Calculated properties

formula  symmetry  system  functional  remark  result  expt.
gamma-CuI  -  at 2 GPa  GFN1-xTB (tight binding)  -  volume 28.7 Å³/atom  CuI (F-43m) at ambient pressure: volume = 27.74 Å³/atom (diffraction)
ordered KTa0.5Nb0.5O3  R3m  at 6 GPa  DFT (PBEsol)  -  effective mass of electrons 0.38 m0  -
rhombohedral LaAlO3  R-3c  +3% uniaxial strain along [0001]  DFT (PBEsol)  -  average transverse strain -0.558 %  -
In2Ga3N2As3  Imm2  +1% uniaxial strain along [100], other dimensions held  r2SCAN+D3(BJ)  -  strain-induced change in total energy 0.984 meV per atom; uniaxial stress (tension positive) 1.656 GPa  -
ScB3N4  Pmm2  -  DFT-LDA  doubtful: the gap is so narrow that the bands may be crossed or inverted  calculated minimum vertical band gap 0.164 eV  -
IrPtO4  P-3m1  +1.6% biaxial strain in the (0001) plane, other dimensions held  PBE+D3(BJ)  -  calculated VBM–CBM gap 0.00 eV  -
t-ZrO2  -  +0.5% uniaxial strain along [110]  PET-OMat-S (machine-learned potential)  without LO-TO splitting  maximum zone-center phonon frequency (no LO-TO splitting) 617 1/cm  unstrained ZrO2 (tetragonal, P42/nmc): highest zone-centre phonon = 648 cm⁻¹ (powder, Raman spectroscopy)
Mg4ScNbO8  I-4  -  SevenNet-l3i5 (machine-learned potential)  -  Voigt–Reuss–Hill shear modulus 29.04 GPa; Hill Young's modulus EH 78.08 GPa; C11 105.3 GPa; C12 71.89 GPa; C13 71.99 GPa; C33 110.6 GPa  -
Co2TiAg  Pmm2  -  r2SCAN meta-GGA  doubtful  magnetic moment per atom 0.47 μB/atom  -
KBe2BO3F2  R32  at 5 GPa  DFT (PBEsol)  -  unit-cell parameter a 4.424 Å; cell parameter along the c axis 15.79 Å; mass density 2.864 g cm⁻³; mean nearest-neighbour distance 1.569 Å; smallest first-neighbour distance of fluorine 1.502 Å; largest F–ligand distance in the first coordination shell 1.502 Å  KBe2BO3F2 (R32) at ambient pressure: a = 4.427, c = 18.744 Å, density = 2.4 g/cm³ (single crystal)
ZrNbCN  R3m  +2% biaxial strain in the (0001) plane  DFT (PBEsol)  -  calculated VBM–CBM gap 0.00 eV  -
HfSSe  -  ultrathin sheet  HSE06 hybrid DFT  -  E_vac − E_CBM 4.95 eV  -
Cu3AgN  Pm-3m  -  DFT (PBEsol)  -  volume 11.7 Å³/atom  -
wurtzite BP  -  -2% biaxial strain in the (0001) plane  DFT (PBE)  -  volume 11.3 Å³/atom  unstrained BP (F-43m): volume = 11.77 Å³/atom (diffraction)
ordered Mg0.5Zn0.5O  Pm  -  DFT-LDA  -  E_form -2.35 eV atom⁻¹  -
Pb3CdS4  R-3m  +1% biaxial strain in the (0001) plane  DFT (PBE)  -  unit-cell parameter a 4.200 Å; cell parameter along the c axis 40.30 Å; mass density 6.977 g cm⁻³; mean nearest-neighbour distance 2.927 Å; smallest first-neighbour distance of lead 2.990 Å; largest Pb–ligand distance in the first coordination shell 3.004 Å  -
ZrNbN2  Imma  -  WC  -  volume 11.3 Å³/atom  -
ordered W0.5Mo0.5SSe  P-6m2  -3% biaxial strain in the (0001) plane  PBE+D3(BJ)  without LO-TO splitting  maximum zone-center phonon frequency (no LO-TO splitting) 470 1/cm  -
Zn5S4Se  Imm2  -  r2SCAN meta-GGA  -  volume 20.1 Å³/atom  -
WTe2  -  ultrathin sheet, -1.6% uniaxial strain in its plane, at right angles to a shortest lattice vector  DFT (PBEsol)  -  calculated minimum vertical band gap 1.307 eV  -
ordered Ga0.5Al0.5N  P3m1  +2% biaxial strain in the (0001) plane, other dimensions held  PBE+D3(BJ)  -  effective mass of electrons 0.22 m0  -
BaPbSn2S4  C2/m  -  DFT (PBEsol)  -  calculated VBM–CBM gap 0.70 eV  -
Pb2HfNbO6  I4mm  -  DFT (PBEsol)  -  DOS within ~0.2 eV of EF 0.398 states/eV per atom  -
Ga3As2P  P3m1  -  PET-MAD-S 1.6+D3(BJ) (machine-learned potential)  -  volume 21.6 Å³/atom  -